{"formula": "TiBrCl2", "sg": "P1", "xc": "LDA", "N(E) within ~0.4 eV of EF [states/eV per atom]": 0.608, "spin polarization near the Fermi level [%]": 55.08, "highest spin magnetic moment among all atomic sites [Bohr magnetons]": 0.832}
{"formula": "ordered MgGa1.5Al0.5O4", "sg": "R3m", "case": "-2.25% biaxial strain in the (0001) plane", "xc": "HSE06", "theoretical bandgap energy [eV]": 5.18}
{"formula": "BSe", "sg": "Fmm2", "xc": "rev-vdW-DF2", "formation energy from the elements [eV per atom]": -0.14}
{"formula": "ordered W0.5Mo0.5Pd2", "sg": "P4/mmm", "xc": "EAM (force field)", "lowest zone-center optical phonon frequency (negative if imaginary) [cm^-1]": 48.02}
{"formula": "anticotunnite Li2O", "case": "-2.4% biaxial strain in the (001) plane", "xc": "r2SCAN", "lattice parameter a [Å]": 4.933, "length of lattice vector b [Å]": 3.016, "length of lattice vector c [Å]": 5.879, "crystallographic density Dx [g cm⁻³]": 2.269, "mean nearest-neighbor separation [Å]": 1.930, "min. Li–1NN distance [Å]": 1.919, "measured": "unstrained Li2O (Fm-3m): density 2.013 g/cm³ (given as specific gravity)"}
{"formula": "FrNa2AsS4", "sg": "I-42m", "case": "+1.5% biaxial strain in the (100) plane", "xc": "HSE06", "theoretical bandgap energy [eV]": 3.29}
{"formula": "HfVSi2O7", "sg": "C2", "case": "at 3 GPa", "xc": "BEEF-vdW", "theoretical bandgap energy [eV]": 1.50}
{"formula": "Li2ZnSi", "sg": "F-43m", "xc": "PBEsol", "polycrystalline Poisson's ratio ν (Hill average)": 0.156, "isotropic aggregate VP [km/s]": 6.351, "transverse sound velocity vt of the polycrystalline aggregate [km/s]": 4.053, "θD from the mean sound velocity [K]": 559.2}
{"formula": "chalcopyrite CdSnP2", "sg": "I-42d", "case": "+6.75% shear strain between [001] and [100]", "xc": "DD-RSH-CAM", "theoretical min. direct gap [eV]": 0.844, "measured": "unstrained CdSnP2 (I-42d): band gap 1.17 eV"}
{"formula": "SrPbF6", "sg": "R-3", "xc": "HSE06", "formation energy from the elements [eV per atom]": -2.80}
{"formula": "MnCu8", "sg": "I4/mmm", "xc": "r2SCAN", "remark": "not the ground state; without LO-TO splitting", "highest phonon wavenumber at q = 0 (without LO–TO splitting) [cm^-1]": 243}
{"formula": "Ca2MgF6", "sg": "I4/mmm", "xc": "PBEsol", "volume [Å^3/atom]": 12.2}
{"formula": "ordered Mg0.75Zn0.25O", "sg": "P-6m2", "case": "+0.75% biaxial strain in the (0001) plane", "xc": "LDA", "theoretical min. direct gap [eV]": 2.913}
{"formula": "MgSc2In", "sg": "Fm-3m", "xc": "HSE06", "formation energy from the elements [eV per atom]": -0.35}
{"formula": "NaLi2Se9", "sg": "Imm2", "xc": "HSE06", "volume [Å^3/atom]": 24.4}
{"formula": "ScRhPtIn", "sg": "I-4m2", "xc": "r²SCAN+SOC", "formation energy from the elements [eV per atom]": -0.96}